MnZn$_{5}$ (space group Cmmm, no. 65) was studied in DFT-PBEsol, where its average DOS within approximately ±0.2 eV of the Fermi level equals 0.420 states/eV per atom, its electron spin polarization in an energy window around E$_{F}$ equals -30.85 %, its G$_{VRH}$ equals 51.91 GPa, its VRH Young's modulus equals 134.1 GPa, its largest on-site spin moment equals 2.739 μ_B and its Hill-averaged Poisson ratio equals 0.292.
Within PBE0, ordered In$_{0.8}$Ga$_{0.2}$As$_{0.2}$Sb$_{0.8}$ (space group Imm2, no. 44) (at 4.5 GPa) is found to have a theoretical minimum vertical band gap of 1.169 eV.
Ti$_{2}$Co (space group I4/mmm, no. 139) (at 4 GPa) was studied in hybrid DFT (HSE06), where its net spin moment equals 0.17 μ_B/atom.
Within OFR2, Hf3Al5B (space group R32) is found to have a formation energy from the elements of -0.23 eV/atom.
Within DFT-PBEsol, CdHgZn2Te4 (space group P-42m) is found to have a V/N of 31.0 Å^3/atom.
CrCu$_{3}$ (space group Fm$\bar{3}$m, no. 225) was studied in DFT-PBEsol (remark: not the ground state), where its V/N equals 12.0 Å^3/atom.
Within PBE0-1/3, ordered Cs$_{0.5}$Rb$_{0.5}$NaTiO$_{3}$ (space group Amm2, no. 38) is found to have a theoretical minimum vertical band gap of 6.886 eV.
CaMn$_{2}$Sb$_{2}$ (space group P2$_{1}$/m, no. 11) (on the lattice of CaMn2Bi2) was studied in PET-OMat-S (machine-learned potential) (remark: without LO-TO splitting), where its highest optical phonon frequency at Γ equals 200 cm-1.
t-zirconium(IV) oxide (+2% uniaxial strain along [001], other dimensions held) was studied in MS-B86bl, where its E$_{strain}$ equals 2.850 meV/atom and its uniaxial tensile stress (negative in compression) equals 4.412 GPa.
In the lab, C2H2O4 (P21/c) at ambient pressure shows a volume of 9.77 Å³/atom (264 K, diffraction). β-oxalic acid (C$_{2}$H$_{2}$O$_{4}$) (at 2 GPa) was studied in r2SCAN+D3(BJ), where its V/N equals 8.4 Å^3/atom.
Within DSH, ordered In$_{0.5}$Al$_{0.5}$P$_{0.5}$As$_{0.5}$ (space group R3m, no. 160) (+1% biaxial strain in the (0001) plane) is found to have a theoretical E$_{gap}$ of 2.01 eV.
Within DFT-PBEsol, ordered AlAs$_{0.4}$Sb$_{0.6}$ (space group Imm2, no. 44) is found to have a theoretical minimum vertical band gap of 0.892 eV.